Computed values

crystal  space group  theory  atomic volume [Å3/atom]  observed
La4Si2I3  P-3m1, #164  r2SCAN+rVV10  35.3  -
Mg2PN3  Cmc21, #36  r2SCAN meta-GGA  10.8  volume 10.87 Å³/atom (diffraction)
Gd2W3O12  Pbcn  r2SCAN+U  21.9  -
LiHo3Ge2O8F2  C2/c, #15  HSE06 hybrid DFT  12.2  volume 12.19 Å³/atom (diffraction)
SrCoGa4  Pmma, #51  r2SCAN meta-GGA  18.4  -
Sm2InTe  Cmcm, #63  r2SCAN meta-GGA  30.2  -
In4Te3S  P63mc, #186  r2SCAN+rVV10  33.3  -
filled skutterudite LaPt4Ge12  -  r2SCAN meta-GGA  19.1  -